Calculated properties

compound & symmetry & case & measured & method & result \\
\hline
Hg$_2$MoSe$_2$ & P-3m1 & - & - & HSEsol & volume 21.7 Å³/atom \\
Heusler MnCoGa$_2$ & Fm-3m & - & - & DFT (r2SCAN) & density 8.15 g/cm³; cohesive energy 3.54 eV/atom; states at Fermi level 0.31 per eV per atom \\
NaAgO$_2$ & P2$_1$/c & - & - & hybrid DFT (HSE06) & calculated least direct gap 2.30 eV \\
Mn$_5$Fe$_2$Se$_8$ & P-42m & - & - & DFT (r2SCAN) & density 4.54 g/cm³; cohesive energy 3.77 eV/atom \\
Yb$_2$PdGe$_6$ & Amm2 & U: 5, valence: 2 & - & r2SCAN+U, with Yb²⁺ and U = 5 eV & position of the highest filled 4f level by r2SCAN+U -0.8 eV \\
Pt$_2$B & Pnnm & - & - & DFT (r2SCAN) & energy of formation -0.28 eV/atom \\
Li$_2$CdSiS$_4$ & I-42m & - & - & HSEsol & net moment 0.00 μB/atom \\
Na$_2$Sn$_2$Sb & P-1 & - & - & DFT (r2SCAN) & energy of formation -0.15 eV/atom \\
ScCoSi & P6$_3$/mmc & - & - & DFT (r2SCAN) & energy of formation -0.63 eV/atom \\
NaVSi$_2$O$_6$ & C2/c & u: 4.4, double counting: following, kelvin: 600 & - & PBEsol+DMFT at 600 K with U = 4.4 eV & magnetic ions' share of the states at the poorer edge of the gap by DMFT, taken as 0 if there is no gap or a wide band sets it 90 % \\
PdIrF$_7$ & Imma & - & - & DFT-PBE & calculated band gap 0.00 eV \\
RbMoReAs$_2$ & Amm2 & - & - & DFT (r2SCAN) & energy of formation -0.38 eV/atom \\
Ta$_8$PdSe & P4/nmm & - & - & r2SCAN+rVV10 & net moment 0.00 μB/atom \\
Y$_2$V$_2$O$_3$Se$_2$ & I4/mmm & - & - & DFT (r2SCAN) & net moment 0.00 μB/atom \\
Ba2Fe2O5 & R-3m & - & - & r2SCAN+U & net moment 0.00 μB/atom \\
Cs$_2$KSb & F-43m & element: K & - & PBEsol, harmonic & lowest optical phonon at Γ (negative if imaginary) by PBEsol 46 cm⁻¹; highest phonon at Γ without the LO shift by PBEsol 94 cm⁻¹; lowest phonon among the waves that double the cell (negative if imaginary) by PBEsol -2 cm⁻¹; top of the phonon spectrum by PBEsol 106 cm⁻¹ \\
OsTcO$_4$ & P2$_1$ & - & - & DFT (r2SCAN) & energy of formation -1.35 eV/atom \\
Ni3Tl2S2 & R-3m & - & - & DFT (r2SCAN) & density 8.93 g/cm³; energy above competing phases 0 meV/atom; cohesive energy 3.77 eV/atom; states at Fermi level 0.55 per eV per atom \\
CoPtO3 & Fdd2 & - & - & r2SCAN+U & volume 11.8 Å³/atom \\
SrPtSc$_2$S$_6$ & P-1 & - & - & r2SCAN+rVV10 & density 3.90 g/cm³; cohesive energy 5.18 eV/atom \\
CsCu2Cl3 & Cmcm & - & volume = 26.32 Å³/atom (diffraction) & DFT (r2SCAN) & volume 25.8 Å³/atom \\
Co$_2$VO$_4$ & I4$_1$/amd & - & - & r2SCAN+U & calculated least direct gap 0.85 eV \\
natisite-type Li$_2$TiGeO$_5$ & - & - & - & hybrid DFT (HSE06) & calculated band gap 5.55 eV \\
GdOF & C2/m & - & - & DFT (r2SCAN) & volume 18.9 Å³/atom \\
phenacite (Be$_2$SiO$_4$) & - & - & formation enthalpy = -2159 kJ/mol, or -3.1963 eV/atom (298 K) & r2SCAN0 & energy of formation -3.08 eV/atom \\
belloite (Cu(OH)Cl) & - & - & - & constrained RPA (on PBEsol's bands without spin) & repulsion U in the frontier d bands by constrained RPA 3.1 eV; Hund's coupling J in the frontier d bands by constrained RPA 0.40 eV; ratio U/W of the frontier d bands by constrained RPA 2.29; ratio of the cost of moving an electron between two ions to its orbitals' spread by hopping 2.34 \\
Pd3Zn4 & R-3 & - & - & DFT (r2SCAN) & energy of formation -0.51 eV/atom \\
Li4LuAs2 & R-3m & - & - & r2SCAN+rVV10 & density 5.17 g/cm³; energy above competing phases 47 meV/atom; cohesive energy 3.36 eV/atom; states at Fermi level 0.22 per eV per atom \\
BaPb$_2$F$_6$ & P-62m & - & - & HSEsol & volume 15.9 Å³/atom \\
RbNiFeF$_6$ & Imma & - & - & DFT (r2SCAN) & largest atomic moment 3.99 μB; magnetisation 0.26 T; lead of parallel spins over the best other order -60 meV per magnetic atom \\
CaZnSb & P-6m2 & - & - & DFT (r2SCAN) & volume 25.1 Å³/atom \\
Sr$_4$PbFe$_3$O$_{12}$ & Im-3 & - & - & DFT-PBE & largest atomic moment 2.90 μB; magnetisation 0.55 T; size of the spin polarisation at Fermi level 86 %; lead of parallel spins over the best other order 45 meV per magnetic atom \\